{"formula": "RbCa4AsO3", "sg": "P-6m2", "case": "under uniaxial strain of -0.8% in the [0001] direction", "xc": "GGA-PBE", "⟨ε⊥⟩ [%]": 0.080}
{"formula": "LaLuO3", "sg": "P3m1", "case": "shear strain of +6.75% between the [0001] and [1-100] directions", "xc": "HSE06@PBE", "remark": "doubtful: the step to a band edge, which was taken from another method's bands, may not hold here", "theoretical band gap [eV]": 5.92, "experiment": "unstrained LaLuO3 (perovskite, Pnma): optical gap = 5.6 eV"}
{"formula": "ordered In0.5Ga0.5N", "sg": "P-4m2", "case": "+1% biaxial strain parallel to (001)", "xc": "r2SCAN+D4", "remark": "without LO-TO splitting", "highest phonon wavenumber at q = 0 (without LO–TO splitting) [cm⁻¹]": 625}
{"formula": "CoPt3Ni2", "sg": "P2/m", "xc": "GGA-PBE", "near-Fermi-level density of states (DOS, window half-width ≈ 0.4 eV) [states/eV per atom]": 1.278, "spin polarisation near the Fermi level [%]": -44.62, "highest spin moment of any atom [Bohr magnetons]": 1.922}
{"formula": "RuNb2N3", "sg": "P-62m", "xc": "r²SCAN", "near-Fermi-level density of states (DOS, window half-width ≈ 0.4 eV) [states/eV per atom]": 0.686}
{"formula": "Cu2NiO3", "sg": "P42/mmc", "xc": "AM05", "remark": "doubtful: it includes the strain energy of another functional's geometry", "formation energy per atom [eV atom⁻¹]": -0.60}
{"formula": "TiW3", "sg": "C2/m", "xc": "r²SCAN", "near-Fermi-level density of states (DOS, window half-width ≈ 0.2 eV) [states/eV per atom]": 0.688}
{"formula": "Sn3PbS4", "sg": "Pm-3m", "case": "at the lattice parameters of Sn3PbSe4", "xc": "mBJ", "theoretical minimum direct band gap [eV]": 0.283}
{"formula": "AlBiO3", "sg": "R-3", "xc": "PBEsol+D3", "remark": "doubtful: it relaxed to a cell whose proportions differ from the given one's by over 8%", "average volume per atom [Å³/atom]": 13.1}
{"formula": "Ruddlesden–Popper K2La2Ti3O10", "case": "+0.8% biaxial strain parallel to (110)", "xc": "GGA-PBE", "average volume per atom [Å³/atom]": 13.7}
{"formula": "WTiMo2Te8", "sg": "Pmm2", "xc": "vdW-DF-cx", "remark": "doubtful: it includes the strain energy of another functional's geometry", "formation energy per atom [eV atom⁻¹]": -0.25}
{"formula": "orthorhombic SiSe2", "sg": "Ibam", "xc": "rev-vdW-DF2", "remark": "without LO-TO splitting", "highest phonon wavenumber at q = 0 (without LO–TO splitting) [cm⁻¹]": 484, "experiment": "highest zone-centre phonon = 515 cm⁻¹ (bulk chain structure of edge-sharing tetrahedra, Raman)"}
{"formula": "ZrN", "sg": "P-6m2", "xc": "LAK", "formation energy per atom [eV atom⁻¹]": -1.44, "experiment": "ZrN (cubic, Fm-3m): formation enthalpy = -368.2 kJ/mol (298 K)"}
{"formula": "Ta2NbN3", "sg": "P-6", "case": "+1% biaxial strain in the (10-10) plane", "xc": "PET-MAD-S 1.6 (machine-learned potential)", "E(ε) − E(0) [meV/atom]": 3.295, "average in-plane stress (tensile positive) [GPa]": 4.895}
{"formula": "Au2BiScO4", "sg": "P-3m1", "case": "-0.75% biaxial strain parallel to (0001)", "xc": "GGA-PBEsol", "average volume per atom [Å³/atom]": 15.4}
{"formula": "Mg3Zn5O8", "sg": "Pm", "xc": "GGA-PBEsol", "theoretical band gap [eV]": 1.50}
{"formula": "HgZn3Se4", "sg": "P3m1", "xc": "r²SCAN", "remark": "without LO-TO splitting", "highest phonon wavenumber at q = 0 (without LO–TO splitting) [cm⁻¹]": 234}
{"formula": "CoNiSi2", "sg": "P4/mmm", "case": "-3.6% biaxial strain in the (100) plane, other dimensions held", "xc": "GGA-PBEsol", "lowest Γ-point phonon frequency excluding acoustic modes (imaginary reported as negative) [cm⁻¹]": 155.5}
{"formula": "CoAgCu2", "sg": "P4/mmm", "case": "at 5 GPa", "xc": "DFT-LDA", "near-Fermi-level density of states (DOS, window half-width ≈ 0.2 eV) [states/eV per atom]": 0.872, "spin polarisation near the Fermi level [%]": -68.78, "highest spin moment of any atom [Bohr magnetons]": 1.367}
{"formula": "KIn2Ga", "sg": "F-43m", "xc": "SCAN", "theoretical band gap [eV]": 0.00}
{"formula": "CdCrB3O7", "sg": "Cmme", "xc": "PBE+U", "highest spin moment of any atom [Bohr magnetons]": 2.950}
{"formula": "ScInSiGeO7", "sg": "P1", "xc": "GLLB-SC", "me* [m0]": 0.48}
{"formula": "Fe2CoPt", "sg": "Amm2", "case": "+1.5% uniaxial strain along [001]", "xc": "MACE-MPA-0 (machine-learned potential)", "E(ε) − E(0) [meV/atom]": 1.208, "uniaxial stress (tension positive) [GPa]": 2.032}
{"formula": "BaMnAsCl", "sg": "Cm", "case": "+2.4% biaxial strain parallel to (001)", "xc": "HSE", "highest spin moment of any atom [Bohr magnetons]": 4.440}
{"formula": "SnSi2", "sg": "I4/mmm", "xc": "GFN1-xTB (tight binding)", "average volume per atom [Å³/atom]": 16.7}
{"formula": "AlIn5NAs5", "sg": "Pm", "xc": "revTPSS", "theoretical band gap [eV]": 0.00}
{"formula": "cubic perovskite RbPbI3", "xc": "PET-OMAD-S (machine-learned potential)", "formation energy per atom [eV atom⁻¹]": -1.06}
{"formula": "NiCl2", "case": "sheet, +1.2% biaxial strain in its plane", "xc": "r²SCAN", "EA [eV]": 5.01}
{"formula": "InGaO3", "sg": "R3c", "case": "+1.5% biaxial strain in the (11-20) plane", "xc": "PET-MAD-S 1.6+D3(BJ) (machine-learned potential)", "E(ε) − E(0) [meV/atom]": 4.647, "average in-plane stress (tensile positive) [GPa]": 4.352}
{"formula": "BaGdSi4", "sg": "Immm", "case": "+1% biaxial strain parallel to (010)", "xc": "GGA-PBEsol", "magnetic moment [μB per atom]": 1.14}
{"formula": "AgMgHBr2", "sg": "Pmmm", "xc": "GGA-PBE", "me* [m0]": 0.33}
{"formula": "AuAlSSe", "sg": "Cc", "xc": "r²SCAN", "volumetric mass density [g/cm³]": 6.017, "average nearest-neighbour interatomic distance [Å]": 2.323, "unit-cell parameter a [Å]": 8.729, "unit-cell parameter b [Å]": 9.050, "cell parameter along the c axis [Å]": 6.390, "β angle of the conventional unit cell [degrees]": 132.9}